Computed values

formula & space group & experimental value & method & formation energy [eV per atom] \\
\hline
HfTi$_2$AlN & Cmcm & - & r2SCAN & -1.1 \\
rock-salt PrN & Fm-3m & formation enthalpy = -321.3 kJ/mol (powder, 298 K, oxide melt solution calorimetry) & r2SCAN & -1.5 \\
Zn$_3$BeS$_4$ & R3m & - & r2SCAN+rVV10 & -1.0 \\
Ba5Si8O21 & C2/c & - & r2SCAN0 & -3.3 \\
InSb$_3$Se$_6$ & R3m & - & r2SCAN+rVV10 & -0.4 \\
MoPd$_7$ & I4/mmm & - & r2SCAN & -0.1 \\
monoclinic PrAu9Zn3 & C2/m & - & r2SCAN & -0.4 \\
TaPd & P4/nmm & - & r2SCAN & -0.4 \\
wolframite-type gallium tantalate & - & - & r2SCAN & -2.7 \\
scheelite-type BaWO4 & I41/a & formation enthalpy = -407.7 kcal/mol (298 K) & HSE06 & -2.7 \\
Tl$_3$TaSe$_4$ (thallium tantalum selenide) & I-43m & - & HSEsol & -0.6 \\
CsErCdTe$_3$ & Cmcm & - & HSEsol & -1.3 \\
BaSm$_2$O$_4$ & Pnma & - & r2SCANh & -3.5 \\
huntite-type yttrium gallium borate & - & - & r2SCAN & -2.6 \\